Simulation summary

PET-OMAD-S (machine-learned potential) run on wurtzite AlSb finished: volume per atom = 29.1 Å3/atom [expt.: AlSb (F-43m): volume 28.86 Å³/atom (diffraction)]
MACE-MPA-0 (machine-learned potential) run on AlY3O6 [No. 146] finished: bulk modulus K = 151 GPa
PBE+U run on Nb3GeO8 [No. 123] (remark: without LO-TO splitting) finished: highest Γ-point phonon frequency = 620 cm^-1
r²SCAN run on MgAl2SiO6 [P-3m1], -1.5% biaxial strain in the (0001) plane finished: average electron effective mass = 0.48 m_0
Tersoff (force field) run on low cristobalite (SiO2), ε_biax = +2% in the (100) plane finished: volume per atom = 15.8 Å3/atom [expt.: unstrained SiO2 (P41212): volume 14.36 Å³/atom (301 K, diffraction)]
GGA-PBEsol run on L12 FePd3 finished: magnetization M = 1.08 μ_B/atom [expt.: saturation moment per atom 1.09 μB (experimental moment per formula unit)]
PET-OMat-S (machine-learned potential) run on Al3B5N8 [Imm2] (remark: doubtful: it includes the strain energy of another functional's geometry) finished: ΔH_f = -0.76 eV atom⁻¹
GGA-PBEsol run on Al2NiTi [No. 26], using the TiPtAl2 cell parameters finished: mean nearest-neighbour distance = 2.688 angstrom, mean distance between the nickel site and the 12 closest atoms = 2.765 angstrom
PET-MAD-S 1.6 (machine-learned potential) run on NaCl-type ZnTe finished: bulk modulus K = 55 GPa [expt.: ZnTe (zincblende, F-43m): bulk modulus 51 GPa]
PBE0@PBE run on BiOI, nanosheet, +3% uniaxial strain along the shortest lattice vector, other dimensions fixed finished: computed E_gap = 2.97 eV
GGA-PBE run on CaF2 [No. 225] finished: lowest zone-centre optic mode frequency (negative when imaginary) = 243.8 cm^-1
GGA-PBE run on LaCr2BO6 [R32], +1.5% shear strain between [1-100] and [0001] finished: magnetization M = 0.00 μ_B/atom